Simulation summary

PBE+D3(BJ) predicts that AuGaSeTe (No. 156) has a mean atomic volume of 27 A^3/atom.
PET-MAD-S 1.6+D3(BJ) (machine-learned potential) gives ordered W₀.₂₅Mo₀.₇₅S₂ (No. 25) a mean atomic volume of 18 A^3/atom.
DFT-PBEsol gives Na₂CdSnSe₄ (No. 12) (-0.75% biaxial strain in the (010) plane) a mean atomic volume of 23 A^3/atom.
PET-OMAD-S+D3(BJ) (machine-learned potential) gives WMo₂Si₆ (No. 21) a mean atomic volume of 13 A^3/atom.
PET-OMat-S (machine-learned potential) predicts that W₂Ni (No. 139) has a mean atomic volume of 15 A^3/atom.
EAM (force field) gives Fe₅Co₂PdNi₂ (No. 123) (at 6 GPa) a mean atomic volume of 11 A^3/atom.
PET-MAD-S 1.6 (machine-learned potential) gives Zr₃Nb₂C₅ (No. 139) a mean atomic volume of 12 A^3/atom.
MS2 predicts that rock-salt SrSe (Fm-3m) has a mean atomic volume of 31 A^3/atom. When SrSe (Fm-3m) is measured, the volume is 30.23 Å³/atom (diffraction).
DFT-PBE predicts that Mg2Zn2TeSe3 (Fmm2) has a mean atomic volume of 27 A^3/atom.
PET-MAD-S 1.6 (machine-learned potential) predicts that HfTi2N3 (I4/mmm) (+2.25% biaxial strain in the (001) plane) has a mean atomic volume of 11 A^3/atom.
DFT-r2SCAN predicts that Ca₂SrP₂O₈ (No. 166) (+3.6% uniaxial strain along [0001]) has a mean atomic volume of 12 A^3/atom.
PET-OMat-S (machine-learned potential) predicts that emplectite (CuBiS₂) (+2.4% biaxial strain in the (001) plane) has a mean atomic volume of 23 A^3/atom. In experiments on unstrained CuBiS2 (Pnma), the volume is 21.81 Å³/atom (diffraction).
MACE-MPA-0 (machine-learned potential) gives GeSi3 (R3m) a mean atomic volume of 21 A^3/atom.
SevenNet-l3i5 (machine-learned potential) gives BaSrNBr (R3m) a mean atomic volume of 28 A^3/atom.
CHGNet 0.3.0 (machine-learned potential) predicts that ScIn₂GaN₄ (No. 156) (-1.2% biaxial strain in the (0001) plane) has a mean atomic volume of 15 A^3/atom.
Stillinger-Weber (force field) predicts that Cd₃HgTe₂Se₂ (No. 6) has a mean atomic volume of 31 A^3/atom.
DFT-PBE gives MnCo₇ (No. 35) a mean atomic volume of 11 A^3/atom.
MEAM (force field) gives hcp iridium (No. 194) a mean atomic volume of 14 A^3/atom. Experimentally, Ir (Fm-3m) has a volume of 14.15 Å³/atom (diffraction).
DFT-PBE gives CoPt4Ni3Si8 (Pm) (+2.4% uniaxial strain along [001]) a mean atomic volume of 14 A^3/atom.
GFN1-xTB (tight binding) gives WMo₃S₇Se (No. 156) (-4.5% uniaxial strain along [1-100]) (remark: doubtful: it relaxed to a cell whose proportions differ from the given one's by over 8%) a mean atomic volume of 17 A^3/atom.
DFT-PBE gives TaTiRe2 (P2/m) a mean atomic volume of 16 A^3/atom.
DFT (LDA) gives SnPbSi₂Ge₄ (No. 42) (-4.5% biaxial strain in the (001) plane) a mean atomic volume of 23 A^3/atom.
DFT-PBE gives Ta₄C₃ (No. 160) a mean atomic volume of 12 A^3/atom.
PET-OMat-S (machine-learned potential) predicts that ordered CeTe₀.₅S₀.₅ (No. 123) (+1% biaxial strain in the (100) plane) has a mean atomic volume of 29 A^3/atom.
rigid-ion Morse (force field) predicts that GeSi3O8 (Cmmm) (-1.5% biaxial strain in the (001) plane) has a mean atomic volume of 8 A^3/atom.
RPBE predicts that cubic strontium titanate (No. 221) has a mean atomic volume of 12 A^3/atom. As measured, it has a volume of 11.91 Å³/atom (diffraction).
PET-OMAD-S (machine-learned potential) predicts that ordered ZnSe₀.₂₅Te₀.₇₅ (No. 160) has a mean atomic volume of 27 A^3/atom.
DFT-PBE predicts that TaMoN (No. 129) (-1.6% uniaxial strain along [100]) has a mean atomic volume of 12 A^3/atom. When unstrained TaMoN (P4/nmm) is measured, the volume is 12.34 Å³/atom (diffraction).
PBEsol+D3(BJ) gives Cs₂InBiF₆ (No. 225) a mean atomic volume of 22 A^3/atom.
SevenNet-0 (machine-learned potential) gives SiGe3C4 (P-43m) a mean atomic volume of 12 A^3/atom.
DFT-PBEsol predicts that AlNbO₂Se₂ (No. 65) has a mean atomic volume of 15 A^3/atom.
PET-OMat-S (machine-learned potential) gives Fe₃CoB₂ (No. 42) (-0.8% biaxial strain in the (010) plane) a mean atomic volume of 9 A^3/atom.